Calculated properties

When TiAl3Cu12 [Fmm2] (+0.5% axial strain in the [100] direction) is calculated with EAM (force field) (remark: doubtful: it relaxed to a cell whose proportions differ from the given one's by over 8%), the volume is 13.4 Å³ per atom.
As measured, ZrVF6 (Fm-3m) has a volume of 16.74 Å³/atom (diffraction). When ZrVF6 [I4/mmm] is calculated with DFT-PBEsol, the volume is 16.5 Å³ per atom.
We ran DFT-r2SCAN on ScMn2B6 [Immm] (non-spin-polarized) and found that its volume is 8.5 Å³ per atom.
We ran MACE-MPA-0 (machine-learned potential) on FeNiCu2 [I-4m2] and found that its volume is 11.7 Å³ per atom.
When Li2RaGeSe4 [I-42m] (-2.4% axial strain in the [100] direction) is calculated with SOGGA, the volume is 25.4 Å³ per atom.
We ran DFT-PBEsol on W3Pb [Pm-3n] ((111)-plane biaxial strain: +0.5%) and found that its volume is 17.1 Å³ per atom.
We ran rev-vdW-DF2 on Pb3CdS4 [Amm2] and found that its volume is 25.0 Å³ per atom.
We ran HISS on Ba3Al2In4 [C2/m] (at 1.5 GPa) and found that its volume is 31.0 Å³ per atom.
When Ni2W2S3Se5 [P3m1] is calculated with r2SCAN+rVV10, the volume is 19.0 Å³ per atom.
We ran DFT-PBEsol on Ca2OsBiO6 [R-3] ((0001)-plane biaxial strain: -2%) and found that its volume is 13.4 Å³ per atom.
When Pt3Ni4Cu [I4/mmm] (at 10 GPa) is calculated with EAM (force field), the volume is 11.6 Å³ per atom.
When ZrV2Te4 [Cm] is calculated with DFT-r2SCAN, the volume is 26.2 Å³ per atom.